Within SOGGA, La2HfZn3In6 in C2/m is found to have an atomic volume of 22.2 Å³ per atom.

Within SOGGA, CsNO3 in Pmmn (+2% isotropic strain within the (100) plane) is found to have an atomic volume of 17.6 Å³ per atom. Experimentally, unstrained CsNO3 (P31) has a volume of 17.70 Å³/atom (diffraction).

Within r2SCAN+rVV10, SnMo2S5Se in Cm (-1% biaxial strain in the (001) plane) is found to have an atomic volume of 20.5 Å³ per atom.

Within PET-OMat-S (machine-learned potential), Ti3RePd2 in P4/mmm is found to have an atomic volume of 15.8 Å³ per atom.

Within MACE-MPA-0+D3(BJ) (machine-learned potential), TlAlPAs in R3m is found to have an atomic volume of 24.6 Å³ per atom.

Within r2SCAN, K2SiCl6 in Fm-3m is found to have an atomic volume of 24.9 Å³ per atom.

Within PBEsol, Be2HgZnTe4 in Pmm2 is found to have an atomic volume of 26.3 Å³ per atom.

CuGe2P3 in Imm2 was studied in AM05, where its atomic volume equals 19.4 Å³ per atom.

Ba3La in Fm-3m was studied in WC, where its atomic volume equals 47.4 Å³ per atom.

Within r2SCAN, Ga3N2As in P3m1 is found to have an atomic volume of 14.7 Å³ per atom.

NaLiAl2Te4 in I-4 was studied in mBEEF, where its atomic volume equals 32.3 Å³ per atom.

In5As2P3 in R3m was studied in LDA, where its atomic volume equals 26.0 Å³ per atom.

Within HSE06, CuAgCoBr4 in I-4 is found to have an atomic volume of 29.5 Å³ per atom.

Within HSE12, CsAg2ScP2O8 in P-3m1 is found to have an atomic volume of 13.9 Å³ per atom.

Within AM05, K2NiF4-type Rb2MgF4 in I4/mmm (+1% uniaxial strain along [100]) is found to have an atomic volume of 16.6 Å³ per atom.

Within PET-OMAD-S (machine-learned potential), Nb6SnIr in Pm-3 is found to have an atomic volume of 17.4 Å³ per atom.

beta-Al2TiO5 in Cmcm (-1% strain applied along the [001] axis) was studied in rigid-ion Morse (force field) (remark: doubtful: it relaxed to a cell whose proportions differ from the given one's by over 8%), where its atomic volume equals 10.2 Å³ per atom.

Within vdW-DF3-opt2, La2Rh3Ge in R-3m (-4.5% isotropic strain within the (0001) plane) is found to have an atomic volume of 17.9 Å³ per atom.

Within r2SCAN+D3(BJ), YZrInGa in F-43m is found to have an atomic volume of 22.1 Å³ per atom.

Within HSE06, BaSrW2O8 in I-4 is found to have an atomic volume of 15.9 Å³ per atom.

Within r2SCAN, B2 NiMn in Pm-3m is found to have an atomic volume of 12.4 Å³ per atom. Experimentally, NiMn (Pm-3m) has a volume of 13.23 Å³/atom (diffraction).

Within r2SCAN+D3(BJ), HfZr2S2Se2Te2 in Cm (+2.4% isotropic strain within the (001) plane) is found to have an atomic volume of 27.9 Å³ per atom.

Ga5P3Sb2 in R3m (+2% isotropic strain within the (11-20) plane) was studied in PBEsol, where its atomic volume equals 24.0 Å³ per atom.

Within OFR2, B2PSb in R3m (under 8 GPa pressure) is found to have an atomic volume of 14.0 Å³ per atom.

Zr3S5Se in R3 was studied in rVV10, where its atomic volume equals 23.6 Å³ per atom.

Within PET-MAD-S 1.6 (machine-learned potential), Mg5Se3Te2 in Imm2 is found to have an atomic volume of 29.1 Å³ per atom.

K2NiF4-type Rb2ZnF4 in I4/mmm was studied in PBEsol, where its atomic volume equals 16.6 Å³ per atom.

L12 Pt3Ge in Pm-3m was studied in PET-OMat-S (machine-learned potential), where its atomic volume equals 15.6 Å³ per atom.

HfZrSe3Te in P3m1 (+1% isotropic strain within the (0001) plane) was studied in optPBE-vdW, where its atomic volume equals 28.2 Å³ per atom.

Within PET-OMat-S (machine-learned potential), SiGe in Imm2 (under 2 GPa pressure) is found to have an atomic volume of 22.5 Å³ per atom.

Within HSE06+D3, GaBrI2 in Cm is found to have an atomic volume of 40.7 Å³ per atom.

Within HSE06, Cs2TeN2 in R-3m is found to have an atomic volume of 37.3 Å³ per atom.